First-principles data

Sc<sub>2</sub>O (space group No. 164) by HSE06 => lowest optical phonon at the zone centre (negative if imaginary) 186.8 cm⁻¹
bismuth oxyselenide (space group No. 139), under biaxial strain of -1.5% in the (110) plane by WC => calculated band gap 0.41 eV
Ca<sub>2</sub>MgO<sub>3</sub> (space group No. 164) by r2SCAN => lowest optical phonon at the zone centre (negative if imaginary) 166.3 cm⁻¹
ceria (CeO<sub>2</sub>) by TASK => calculated smallest direct gap 2.503 eV; vs experimental value: smallest direct gap 3.37 eV (fluorite, powder, diffuse reflectance)
ScTiAu<sub>4</sub>Al<sub>2</sub> (space group No. 123) by LDA => formation energy -0.67 eV per atom
Ti2Pd (space group Fmmm) by PET-OMat-S (machine-learned potential) => volume 16.2 Å³ per atom; vs experimental value: Ti2Pd (I4/mmm): volume 16.00 Å³/atom (diffraction)
Hf<sub>2</sub>TiS<sub>5</sub>Se (space group No. 8), +3% [100] uniaxial strain by r2SCAN+D3(BJ) => lowest optical phonon at the zone centre (negative if imaginary) -25.15 cm⁻¹
MgIn<sub>2</sub>HfO<sub>6</sub> (space group No. 146) by r2SCAN => volume 12.1 Å³ per atom
Na<sub>2</sub>BeGeSe<sub>3</sub>S (space group No. 1) by PBEsol => static dielectric constant 10.5
Ca<sub>2</sub>Cd<sub>2</sub>ZnTe<sub>5</sub> (space group No. 160) by HSE06 (remark: without LO-TO splitting) => highest zone-center phonon 230 cm⁻¹
Ti<sub>2</sub>Co<sub>2</sub>Al (space group No. 71) by PBEsol => elastic Debye temperature 447.0 K
TiNbPt<sub>6</sub> (space group No. 123), at the lattice parameters of TiNbRu<sub>6</sub> by LDA => density of states within about 0.2 eV of the Fermi level 1.027 states/eV per atom
ordered Ta<sub>0.5</sub>Nb<sub>2.5</sub>In (space group No. 139) by PET-OMAD-S (machine-learned potential) (remark: without LO-TO splitting) => highest zone-center phonon 230 cm⁻¹
BeAg2IBr3 (space group No. 8) by PET-OMAD-S (machine-learned potential) => bulk modulus 17 GPa
ZnMnP (space group P4/nmm) by HSE06 (remark: doubtful: it relaxed to a cell whose proportions differ from the given one's by over 8%; without LO-TO splitting) => highest zone-center phonon 364 cm⁻¹
Ba<sub>2</sub>Sb<sub>2</sub>O<sub>7</sub> (space group No. 74) by HSE06 => volume 14.7 Å³ per atom